Simulation summary

Compound & Symmetry & Case & Method & Cell volume per atom [A^3/atom] & measured \\
\hline
MoSe2 (molybdenum diselenide) & C2/m & at a pressure of 1 GPa & r2SCAN+rVV10 & 20.5 & - \\
Cd3Ni6TaV2 & Cmmm & - & BEEF-vdW & 14.3 & - \\
B4VW & Pmmm & under uniaxial strain of -2% in the [100] direction & DFT-r2SCAN & 8.2 & - \\
wurtzite ZnSe & P63mc & -2.25% uniaxial strain along [1-100] & optB88-vdW & 23.3 & unstrained ZnSe (P63mc): volume = 22.39 Å³/atom (diffraction) \\